Ru5Rh [P-6m2], neutral Ru vacancy (site 1 of 3), 54-atom cell
functional: DFT (r2SCAN)
electronic density of states near the Fermi level (within about 0.4 eV): 0.892 states/eV per atom

orthorhombic MoRh2 [Cmcm], neutral rhodium on the molybdenum site (Rh_Mo), periodic cell with 36 atoms
functional: hybrid DFT (HSE06)
electronic density of states near the Fermi level (within about 0.4 eV): 0.559 states/eV per atom

SC16 gallium(III) arsenide, calcium substitutional on gallium (Ca_Ga), substituted fraction x = 1/16
functional: rSCAN
remark: doubtful: it includes the strain energy of another functional's geometry
substitution energy E_sub: -0.6 eV

tetragonal Nb5W4 [I4/mmm]
functional: DFT (r2SCAN)
electronic density of states near the Fermi level (within about 0.2 eV): 0.767 states/eV per atom

monoclinic ordered Si0.5Ge0.5S2 [P2_1]
functional: DFT (LDA)
bulk modulus K: 21 GPa

CaNb2O6 [C2/m], (010) surface, 5.7 Å film
functional: SG4
ionization energy: 6.4 eV

rhombohedral GeBi2S2Te2 [R3m], sheet, 1-layer
functional: HSE12s
remark: doubtful
ionization energy: 5.2 eV

RaF2 [Fm-3m]
functional: DFT-PBEsol
bulk modulus K: 56 GPa

tetragonal LaAuAl6 [P4/mmm]
functional: PET-OMAD-S (machine-learned potential)
elastic stiffness constant C44: 31.35 GPa
ω_max(Γ) of the simulation cell: 405.8 cm⁻¹
VRH Poisson's ratio: 0.335
polycrystalline longitudinal sound velocity: 4.690 km s⁻¹
polycrystalline shear wave velocity: 2.339 km s⁻¹
θD from the mean sound velocity: 289.4 K

Mg2Sc2MnS6, (110) film, thickness ≈ 10 Å, indices referred to the ordered cell
functional: HISS
net spin moment: 0.5 Bohr magnetons per atom

monoclinic ordered Hf0.2Ti0.8C [C2/m], (100) slab, 8.9 Å thick film
functional: hybrid DFT (HSE06)
electronic density of states near the Fermi level (within about 0.2 eV): 0.375 states/eV per atom

cubic Pd3In7 [Im-3m]
functional: DFT (r2SCAN)
cell parameter a: 9.512 Å
observed: a = 9.432 Å (single crystal, single-crystal X-ray diffraction)

tetragonal CsCo2P2 [I4/mmm], (100) slab, 7.3 Å thick film
functional: DFT (r2SCAN)
electron work function: 3.7 eV

BeCN2 [I-42d], (110) surface, 13.6 Å film
functional: BEEF-vdW
conduction band minimum below the vacuum level: 2.4 eV

W5Mo7 [P2/m], neutral W vacancy (site 3 of 4), 24-atom cell, W-rich
functional: DFT-PBEsol
formation enthalpy: 3.2 eV

Ru2Co [P-6m2]
functional: r²SCAN+rVV10
electronic density of states near the Fermi level (within about 0.2 eV): 0.919 states/eV per atom
spin polarisation of the electronic states near the Fermi level: -11.91 %
maximum local spin moment: 1.739 μ_B